| crystal | symmetry | system | theory | remark | result | measured |
|---|---|---|---|---|---|---|
| Ni3P | I-4 | - | r²SCAN | - | formation energy -0.4 eV per atom | formation enthalpy -210 kJ/mol (298 K, thermochemical tables) |
| Ca3Sc4O8 | No. 212 | - | r²SCAN | - | least plasma energy over polarisations 2.82 eV; ratio of the second-greatest to the greatest of the three principal plasma energies 1; share of sunlight that a flat surface absorbs 55 %; transmittance of daylight through a film 10 nm thick 96 %; plasmonic quality −ε1/ε2 at 633 nm 0.05; reflectance at 633 nm 20 % | - |
| La9Al5S21(01-12) surface | No. 146 | - | r²SCAN | - | surface energy 0.8 J/m² | - |
| Hg2TeF5 | No. 42 | - | r2SCAN+rVV10 | - | density 7.89 g/cm³; energy above competing phases 0 meV/atom; cohesive energy 2.80 eV/atom; states at Fermi level 0.05 per eV per atom | - |
| CdAs2 | Pna21 | temperature: 300, bands: hse06, carriers: holes, doping: 19 | AMSET without the carriers' screening of phonons (r2SCAN's bands fitted to HSE06's, with spin-orbit coupling) | - | mobility of holes at 300 K by AMSET 76 cm²/(V s); mobility of holes at 300 K by AMSET along the second-best axis 74 cm²/(V s); share of polar phonons in the pure crystal's scattering of holes at 300 K 90 %; rate at which polar phonons scatter holes in the pure crystal at 300 K 30.8 per ps; mobility with 10¹⁹ holes per cm³ at 300 K by AMSET 49 cm²/(V s); conductivity with 10¹⁹ holes per cm³ at 300 K by AMSET 78 S/cm | CdAs2 (I4122): hole mobility 100 cm²/(V s) (300 K) |
| Pd2HfSe2S4 | No. 164 | - | HSE | - | calculated least direct gap 1.29 eV | - |
| Li6C3Cl2 | No. 61 | - | HSE | - | calculated band gap 3.2 eV | - |
| HfNb4O8 | No. 64 | - | HSE | - | net magnetic moment 0.0 μB per atom | - |
| Au2Sn | No. 164 | - | r2SCAN+rVV10 | - | bulk modulus 98 GPa | - |
| PtGeIrAsS2 | No. 7 | - | r2SCAN+rVV10 | - | shear modulus 105 GPa; Young's modulus 262 GPa | - |
| yttrium aluminium monoclinic (YAM) | - | - | HSE | - | calculated least direct gap 6.10 eV | - |
| CuPS | Pnma | (100) surface | r²SCAN | - | work function 4.4 eV | - |
| Ru2GaP | No. 4 | - | LDA | - | bulk modulus 210 GPa | - |
| BAs3O6(100) surface | No. 4 | - | r²SCAN | - | surface energy 0.3 J/m² | - |
| AcCdPO | P4/nmm | temperature: 300 | r²SCAN | - | lattice thermal conductivity in its best direction at 300 K by the Boltzmann equation in r2SCAN 8.46 W/(m K); mean lattice thermal conductivity with one isotope of each element at 300 K by the Boltzmann equation in r2SCAN 6.61 W/(m K); share of the heat-carrying phonons' scattering that is by four-phonon collisions at 300 K by the Boltzmann equation in r2SCAN 10.0 %; free path beyond which half of the heat is carried at 300 K by the Boltzmann equation in r2SCAN 27.3 nm; lattice thermal conductivity along a at 300 K by the Boltzmann equation in r2SCAN 8.46 W/(m K); lattice thermal conductivity along b at 300 K by the Boltzmann equation in r2SCAN 8.46 W/(m K) | - |
| NaAlSbAs3 | No. 62 | - | r2SCAN+rVV10 | - | shear modulus 23 GPa; Young's modulus 57 GPa | - |
| SnGeSe2 | R3m | - | HSE06+D3 | - | formation energy -0.3 eV per atom | - |
| K2Pt2Ge | No. 71 | elements: metals | r²SCAN | - | energy of the cheapest swap of two unlike atoms 0.92 eV | - |
| TaNbC2 | No. 166 | - | r²SCAN | - | shear modulus 224 GPa; Young's modulus 547 GPa | - |
| Ag2Cu4Ta2TeSe7 | No. 8 | - | HSE | - | calculated band gap 2.2 eV | - |
| LaTiAsO6 | No. 182 | - | r2SCAN+U, quasi-harmonic to first order | - | mean linear thermal expansion at 300 K by r2SCAN+U 4.5 10⁻⁶/K; mean linear thermal expansion from 300 to 1000 K by r2SCAN+U 5.7 10⁻⁶/K; mean Grüneisen parameter at 300 K by r2SCAN+U 0.84; thermal pressure coefficient at 300 K by r2SCAN+U 2.01 MPa/K | - |
| Ca2MgH6 | P-3m1 | - | HSE06+D3 | - | formation energy -0.5 eV per atom | - |
| ScZr2 | No. 63 | spin-orbit: if heavy | isotropic Eliashberg theory in r2SCAN | - | superconducting temperature by isotropic Eliashberg theory 6.2 K | - |
| Ni2Pd3(211) surface | No. 12 | - | RPBE | - | adsorption energy of N by RPBE 0.21 eV; adsorption energy of N2 by RPBE -0.16 eV; adsorption energy of N less that of N2 by RPBE 0.38 eV | - |
| NaBe2Bi2 | No. 139 | - | r²SCAN | - | volume 23 Å³ per atom | - |
| RuAsSe(001) surface | No. 7 | - | r2SCAN+rVV10 | may be polar | surface energy 1.4 J/m² | - |
| delta-tungsten trioxide | - | - | r²SCAN | - | volume 13 Å³ per atom | volume 13.19 Å³/atom (diffraction) |
| Bi4CuSnIr7Te3Se8 | No. 146 | temperature: 600, bands: hse06, doping: 19 | Boltzmann transport with scattering in proportion to the density of states (r2SCAN's bands fitted to HSE06's, with spin-orbit coupling) | - | Seebeck coefficient with 10¹⁹ electrons per cm³ at 600 K, with scattering in proportion to the density of states -351 μV/K; Seebeck coefficient with 10¹⁹ holes per cm³ at 600 K, with scattering in proportion to the density of states 474 μV/K | - |
| Lu2Sc2C3(100) surface | No. 199 | - | r²SCAN | - | work function 3.1 eV | - |
| Li3AgPb2Te4 | No. 164 | - | r2SCAN+rVV10 | - | density 6.30 g/cm³; energy above competing phases 27 meV/atom; cohesive energy 3.14 eV/atom | - |
| Zn4SnS6 | No. 21 | - | r²SCAN | - | volume 21 Å³ per atom | - |
| Na3W2O7(100) surface | No. 36 | - | GGA-PBEsol | - | work function 2.4 eV | - |